According to DFT-PBEsol, rhombohedral Ta-Fe-Co-Sn compound Ta3FeCo7Sn (R3m, #160) has a cell volume per atom of 12 Å³ per atom.
At the DFT-PBEsol level, CSi2Ge (Pmn21) shows a cell volume per atom of 15 Å³ per atom.
At the PBEsol+D3 level, CsZnCdBO3Cl2 (R3) shows a cell volume per atom of 24 Å³ per atom.
At the rev-vdW-DF2 level, monoclinic NiC2N2S2 (C2/m, #12) shows a cell volume per atom of 16 Å³ per atom. Experimentally, it has a volume of 15.96 Å³/atom (2 K, diffraction).
According to SevenNet-0 (machine-learned potential), Ta2NbRu (Fm-3m) has a cell volume per atom of 17 Å³ per atom.
According to PET-OMat-S (machine-learned potential), monoclinic Ca2Rh2Sb (calcium rhodium antimonide) (C2/c, #15) has a cell volume per atom of 22 Å³ per atom.
At the DFT-PBEsol level, HfCrP (P-62m) shows a cell volume per atom of 14 Å³ per atom.
At the GFN1-xTB (tight binding) level, cubic ordered Nb3Se0.75S0.25 (Fm-3, #202) shows a cell volume per atom of 19 Å³ per atom.
At the SevenNet-l3i5 (machine-learned potential) level, monoclinic Ag2Ga2SO3 (C2, #5) shows a cell volume per atom of 16 Å³ per atom.
At the PET-OMat-S (machine-learned potential) level, MgZn2S2Te (Imm2) shows a cell volume per atom of 24 Å³ per atom.
At the DFT-r2SCAN level, tetragonal Ga2VPO8 (P-4, #81) shows a cell volume per atom of 17 Å³ per atom.
At the SevenNet-0 (machine-learned potential) level, TaW3Mo4Ru4Pt4 (Immm) shows a cell volume per atom of 15 Å³ per atom.
At the MACE-MPA-0 (machine-learned potential) level, rhombohedral CsBiSTe (R3m, #160) shows a cell volume per atom of 37 Å³ per atom.
At the PET-OMAD-S (machine-learned potential) level, orthorhombic Nb-W-Mo compound NbW6Mo5 (Immm, #71) shows a cell volume per atom of 16 Å³ per atom.
According to DFT-PBEsol, tetragonal ordered Zr2.5Ti1.5CoAg3 (I4mm, #107) has a cell volume per atom of 17 Å³ per atom.
At the SevenNet-l3i5 (machine-learned potential) level, trigonal Au3InSb (gold indium antimonide) (P3m1, #156) shows a cell volume per atom of 23 Å³ per atom.
According to r²SCAN+D3(BJ), monoclinic ordered In0.875Ga0.125Se0.625S0.375 (Pm, #6) has a cell volume per atom of 28 Å³ per atom.
According to DFT-r2SCAN, rhombohedral Mg-Pt-Zn-Ga compound MgPt2Zn2Ga2 (R-3m, #166) has a cell volume per atom of 16 Å³ per atom.
According to PET-OMAD-S+D3(BJ) (machine-learned potential), monoclinic barium disulfide (C2/c, #15) has a cell volume per atom of 27 Å³ per atom. In the lab, it shows a volume of 29.04 Å³/atom (diffraction).
According to DFT-PBEsol, tetragonal Mo-Ir-Rh compound Mo5Ir4Rh (P4/mmm, #123) has a cell volume per atom of 14 Å³ per atom.
At the DFT-PBEsol level, Ga2In3P2Sb3 (Cm) shows a cell volume per atom of 28 Å³ per atom.
At the MACE-MPA-0 (machine-learned potential) level, ScLaSe3 (P21/m) shows a cell volume per atom of 28 Å³ per atom.
At the DFT-r2SCAN level, monoclinic ordered Pb2CdS1.5Se1.5 (C2/m, #12) shows a cell volume per atom of 26 Å³ per atom.
According to MEAM (force field), trigonal Mn-Co compound MnCo (P-3m1, #164) has a cell volume per atom of 12 Å³ per atom.